SrCuO2 (Cmcm), (001) face, d_slab = 4.0 Å | optB86b-vdW | computed band gap: 0.37 eV; vs measured: bulk SrCuO2 (Cmcm): band gap 1.42 eV (single crystal, 300 K, polarized absorption)
NaBiS2 (R-3m) | WC | computed band gap: 1.35 eV; vs measured: NaBiS2 (alloy, Fm-3m): band gap 1.4 eV (nanostructure, optical absorption)
ordered Sc0.5Ga0.5N (P3m1), (11-20) face, d_slab = 5.0 Å | LDA | computed band gap: 1.51 eV
LiC6 (P6/mmm), (10-10) surface, 7.5 Å film | PBEsol | computed band gap: 0.00 eV; vs measured: bulk LiC6 (P6/mmm): band gap 0 eV (a metal, no gap)
ZnI2 (P42/nmc), two-dimensional (2D) nanosheet, 3 monolayers | r2SCAN+D3(BJ) | computed band gap: 3.05 eV; vs measured: bulk ZnI2 (I41/acd): band gap 4.75 eV
c-Si, (001) face, d_slab = 8.2 Å, hydrogen termination | HSE06@PBE | computed band gap: 2.14 eV; vs measured: bulk Si (cubic, Fd-3m): band gap 1.12 eV (298 K)
Zn4TeSSe2 (Cm) | PBEsol | computed band gap: 0.78 eV
vacancy-ordered double perovskite K2PtBr6 (Fm-3m), (111) face, d_slab = 6.1 Å | HSE06@PBE | computed band gap: 2.61 eV
Mg3ZnSeS3 (Amm2) | HSE06@PBE | computed band gap: 1.87 eV
WGe2 (I4/mmm), (001) surface, 8.2 Å film | r2SCAN | computed band gap: 0.00 eV
SiS2, (110) film, about 10 Å thick, with Te for the outermost S | HSE06@PBE | computed band gap: 2.50 eV
K2PtC2 (P-3m1) | TPSS | computed band gap: 0.98 eV
monoclinic HfO2 (P21/c) | HSE06@PBE | computed band gap: 5.87 eV; vs measured: band gap 6.0 eV (monoclinic, approximate)
tetragonal SrTiO3 | HSEsol | computed band gap: 3.37 eV; vs measured: band gap 3.22 eV (perovskite, single crystal, 8 K, photoluminescence)
SnGe2Se2Te (P3m1), (11-20) face, d_slab = 8.3 Å | PBE | computed band gap: 0.79 eV
tetragonal rutile SnO2 | HSE06@PBE | computed band gap: 2.39 eV; vs measured: band gap 3.6 eV (n-type)
ZnCd2Se2Te (P3m1), (11-20) face, d_slab = 8.8 Å | HSE06@PBE | computed band gap: 2.16 eV
anatase-type ZrO2 (I41/amd), (110) surface, 4.2 Å film | HSE06@PBE | computed band gap: 4.72 eV; vs measured: bulk ZrO2 (phase not stated): band gap 5.8 eV (indirect)
Al2PSb (P3m1), (11-20) surface, 14.3 Å film | PBEsol | computed band gap: 0.63 eV
MnP-type FeP (Pnma), (100) surface, 7.6 Å film | r2SCAN (remark: not the ground state) | computed band gap: 0.00 eV
GaSe, two-dimensional (2D) nanosheet | r2SCAN | computed band gap: 2.34 eV
ordered Ge0.125Si0.875 (Cmm2) | PBEsol (remark: doubtful: the gap is so narrow that the bands may be crossed or inverted) | computed band gap: 0.09 eV
BP (P63/mmc), two-dimensional (2D) nanosheet, 2 monolayers | LDA (VWN) | computed band gap: 0.34 eV; vs measured: bulk BP (phase not stated): band gap 2.1 eV (approximate value)
ZnTe (F-43m) | HSE06@PBE | computed band gap: 1.90 eV; vs measured: band gap 2.2 eV (approximate)